LDA gives CaRh3Ge2 [P6/mmm, no. 191] (ε = -3% along [0001], all other strain components zero) (remark: doubtful: the k-mesh, or the interpolation on it, may be too coarse) a DOS near EF (about ±0.2 eV) of 0.306 states/eV per atom.
optB86b-vdW gives Ca3HgO [Pm-3m] a DOS near EF (about ±0.2 eV) of 0.629 states/eV per atom and an elastic stiffness constant C44 of 43.62 GPa.
HISS gives YRuPO [P4/nmm, no. 129] (+1% biaxial strain parallel to (001), zero out-of-plane strain) a DOS near EF (about ±0.2 eV) of 0.224 states/eV per atom.
rev-vdW-DF2 gives Pd2CuSn [P4/mmm, no. 123] a DOS near EF (about ±0.2 eV) of 0.404 states/eV per atom, an average vF of 6.633 10⁵ m/s, a shear modulus (VRH average) of 43.96 GPa, a VRH Young's modulus of 119.2 GPa, an elastic stiffness constant C11 of 176.9 GPa and an elastic stiffness constant C12 of 115.1 GPa.
r2SCAN predicts that Nb2Ta5 [I4/mmm, no. 139] has a DOS near EF (about ±0.2 eV) of 1.324 states/eV per atom.
rMS-RPBEl gives Y4Hf3 [I4/mmm, no. 139] (biaxial ε∥ = +3%, (001) plane) (remark: doubtful: the average over energy may be far from the value at the Fermi level itself, and can even change the other way) a DOS near EF (about ±0.2 eV) of 1.661 states/eV per atom.
r2SCAN gives Gd2B3C2 [Cmmm, no. 65] (under uniaxial strain of -0.75% in the [001] direction) a DOS near EF (about ±0.2 eV) of 0.262 states/eV per atom, a spin polarization near EF of 6.15 % and a max. atomic spin moment ms of 6.832 μB.
r2SCAN+SOC gives Mg2PtPd3 [Cmmm, no. 65] (biaxial ε∥ = +0.75%, (001) plane) a DOS near EF (about ±0.2 eV) of 0.418 states/eV per atom, an energy relative to the unstrained structure of 0.565 meV/atom and a ⟨σ∥⟩ (tension positive) of 0.782 GPa.
PBEsol+D3(BJ) predicts that Cu3Ge [Pm-3m, no. 221] (shear strain of +2.25% between the [001] and [110] directions) has a DOS near EF (about ±0.2 eV) of 0.294 states/eV per atom, an average vF of 10.09 10⁵ m/s, an energy relative to the unstrained structure of 1.643 meV/atom and a shear component of the stress tensor of 1.957 GPa.
r2SCAN gives UGe2 [Cmmm, no. 65] (biaxial ε∥ = +4.5%, (100) plane) a DOS near EF (about ±0.2 eV) of 0.891 states/eV per atom, a spin polarization near EF of 47.46 % and a max. atomic spin moment ms of 2.153 μB. In experiments on unstrained UGe2 (orthorhombic, Cmmm), the ordered moment is 1.5 μB (single crystal, for U).
PBEsol gives CSn4 [I41/amd, no. 141] (remark: doubtful) a DOS near EF (about ±0.2 eV) of 0.342 states/eV per atom.
MS2 gives TlAlPAs [I41md, no. 109] a DOS near EF (about ±0.2 eV) of 0.330 states/eV per atom.
PBEsol predicts that Ni5Ge2Si3 [P2/m, no. 10] has a DOS near EF (about ±0.2 eV) of 0.409 states/eV per atom.
vdW-DF3-opt1 predicts that W2Ru5 [R-3m] has a DOS near EF (about ±0.2 eV) of 1.138 states/eV per atom.
r2SCAN predicts that Ru2NiAl2 [I4mm, no. 107] (ε = +2.4% along [001], all other strain components zero) has a DOS near EF (about ±0.2 eV) of 1.025 states/eV per atom, an energy relative to the unstrained structure of 6.576 meV/atom and a uniaxial stress σ (positive in tension) of 6.807 GPa.
BLYP gives Ca2Ir4InGe3 [P-4m2, no. 115] a DOS near EF (about ±0.2 eV) of 0.437 states/eV per atom.